Computed values

OFR2 predicts that TaWZr2C4 (P2/m, #10) has an atomic volume of 12 Å³/atom.

SevenNet-0 (machine-learned potential) predicts that zincblende magnesium telluride has an atomic volume of 35 Å³/atom. Measurements on MgTe (P63mc) find a volume of 32.42 Å³/atom (diffraction).

DFT-PBEsol predicts that Bi3Tl3Se2STe3 (Cm, #8) has a density of 8.141 g/cc, a ⟨dNN⟩ of 3.004 Å, a lattice constant a of 7.514 Å, a b-axis length of 13.01 Å, a cell length c of 7.969 Å and an angle between the a and c axes of the conventional cell of 108.3 degrees.

DFT-HSE06 gives GeSn2 (P3m1) (+4.5% uniaxial strain along [0001]) a density of states within about 0.4 eV of the Fermi energy of 0.102 states/eV per atom, an E_strained − E_unstrained of 17.31 meV/atom and a longitudinal stress in uniaxial tension (+) or compression (−) of 3.948 GPa.

OFR2 gives ScRuZn2 (I4/mmm, #139) (fixed YRuZn2 cell) a density of states within about 0.2 eV of the Fermi energy of 0.460 states/eV per atom and a mean carrier speed at the Fermi energy of 5.364 10⁵ m/s.

DFT-r2SCAN predicts that alpha-quartz silica (under an applied pressure of 1.5 GPa) (remark: without LO-TO splitting) has a highest-frequency Γ mode without LO–TO splitting of 1162 cm-1. In the lab, SiO2 (P3221) at ambient pressure shows a highest zone-centre phonon of 1157 cm⁻¹ (1.5 K, infrared reflectivity fit).

DFT (LDA) gives Ti2ZnGe (P4/mmm, #123) an atomic volume of 14 Å³/atom.

r²SCAN+D4 gives beryllium nitride (P6_3/mmc, #194) a softest optical mode frequency at q = 0 (negative if unstable) of 250.6 cm-1, an average ε∞ of 4.484, an orientationally averaged refractive index in the long-wavelength limit of 2.118 and a refractive index difference ne − no of 0.173.

r²SCAN+rVV10 predicts that SnBi4Se7 (P-3m1, #164) (fixed SnBi4S7 cell) has a ⟨dNN⟩ of 2.848 Å and a mean first-shell distance at the Se site of 2.908 Å.

DFT-PBEsol predicts that Sr2InTaO6 (C2/m, #12) has an atomic volume of 13 Å³/atom. In the lab, it shows a volume of 13.61 Å³/atom (diffraction).

DFT-PBEsol predicts that PbGe5 (P3m1, #156) (remark: without LO-TO splitting) has a highest-frequency Γ mode without LO–TO splitting of 259 cm-1.

PET-OMat-S (machine-learned potential) predicts that In4GaP2Sb3 (R3m) (+1.6% biaxial strain in the (0001) plane) has a softest optical mode frequency at q = 0 (negative if unstable) of 24.88 cm-1.

DFT-r2SCAN gives Cs2Be2BrCl5 (Cm) a maximum phonon frequency at Γ (simulation cell) of 625.0 cm-1 and an enthalpy of mixing ΔH_mix from the C2/m end members CsBeCl3 and CsBeBr3 of 4.638 meV/atom.

DFT-HSE06 gives RbNa2H3 (Immm) (+1.5% uniaxial strain along [001], other dimensions held) a calculated bandgap of 4.0 eV.

r²SCAN+SOC gives TiIrRhCd (I-4m2, #119) (fixed TiIrRhIn cell) a calculated bandgap of 0.0 eV.

DFT-HSE06 gives ZrCu2Ga (Fm-3m, #225) ([111] axis strained uniaxially by -0.75%) a density of states within about 0.2 eV of the Fermi energy of 0.238 states/eV per atom, a mean carrier speed at the Fermi energy of 9.252 10⁵ m/s, an E_strained − E_unstrained of 0.443 meV/atom and a longitudinal stress in uniaxial tension (+) or compression (−) of -1.310 GPa.